DFT results

Heusler Ni2HfAl [Fm-3m] / rev-vdW-DF2 / net magnetic moment μ: 0.0 μ_B/atom
1T-TiTe2 [P-3m1] / DFT-PBE / net magnetic moment μ: 0.0 μ_B/atom
inverse Heusler Fe2CoSi [F-43m] / rev-vdW-DF2 / net magnetic moment μ: 1.2 μ_B/atom [lab value: saturation moment per atom 1.3 μB (polycrystal, 1.8 K, SQUID magnetometry)]
Heusler Pd2TiSn [Fm-3m] / r²SCAN+D3 / net magnetic moment μ: 0.0 μ_B/atom